La2Se2S (P-3m1) | AM05 | mean electron effective mass 0.55 m_e
hcp Na | r2SCAN+D3(BJ) | volume 36 Å³/atom; vs experiment: volume 37.81 Å³/atom (5 K, diffraction)
MgGeN2 (P3m1) | GGA-PBEsol | lattice constant a 3.209 Å | lattice constant c 5.374 Å | density 4.329 g/cm³ | mean distance to the nearest neighbour 1.876 Å | shortest distance from Mg to its first shell of neighbours 1.987 Å | longest distance from Mg to its first shell of neighbours 2.151 Å; vs experiment: MgGeN2 (Pna21): density 4.41 g/cm³ (X-ray density, X-ray powder diffraction)
rock-salt PbSe (Fm-3m) | DFT-LDA | shear modulus (Hill average) 32.36 GPa | Young's modulus (Hill average) 82.07 GPa | elastic constant C11 153.1 GPa | elastic constant C12 11.92 GPa | elastic constant C44 18.03 GPa | Poisson's ratio (Hill average) 0.268; vs experiment: shear modulus 25.3 GPa (300 K, from measured sound speeds, ultrasonic pulse-echo), Young's modulus 65.2 GPa (300 K, ultrasonic pulse-echo), C11 123.7 GPa (rock salt, 298 K), C12 19.8 GPa (rock salt, 195.8 K), C44 15.53 GPa (cubic, single crystal, 298 K), Poisson's ratio 0.29 (300 K, ultrasonic pulse-echo)
NaInS2 (R-3m) | PET-OMAD-S (machine-learned potential) | bulk modulus 48 GPa
rhombohedral GeTe, at 1 GPa | GGA-PBEsol | volume 26 Å³/atom; vs experiment: GeTe (Fm-3m) at ambient pressure: volume 26.81 Å³/atom (diffraction)
Pb2NH (R-3m) | GGA-PBEsol | elastic Debye temperature 211.0 K
Mo | revPBE | density of states within about 0.4 eV of the Fermi level 0.640 states/eV per atom
CdHgSe2 (P-4m2) | GGA-PBEsol | volume 29 Å³/atom
Ta2WN3 (P-6) | GGA-PBEsol | formation energy -0.9 eV/atom
O3-NaCoO2, at 5 GPa | GGA-PBEsol | lowest optical phonon at the zone centre (negative if imaginary) 216.6 cm⁻¹ | mean lattice thermal conductivity at 300 K 42.48 W/(m K) | lattice thermal conductivity across the c axis at 300 K 55.43 W/(m K) | lattice thermal conductivity along the c axis at 300 K 16.58 W/(m K) | mean lattice thermal conductivity at 300 K with a single isotope of each element 42.51 W/(m K); vs experiment: NaCoO2 (R-3m) at ambient pressure: thermal conductivity 37 W/(m K) (in the basal plane, 300 K)
TlGaSe2 (I4/mcm) | GGA-PBEsol | shear modulus (Hill average) 16.35 GPa | Young's modulus (Hill average) 42.10 GPa | elastic constant C11 49.59 GPa | elastic constant C12 20.83 GPa | elastic constant C13 18.23 GPa | elastic constant C33 91.97 GPa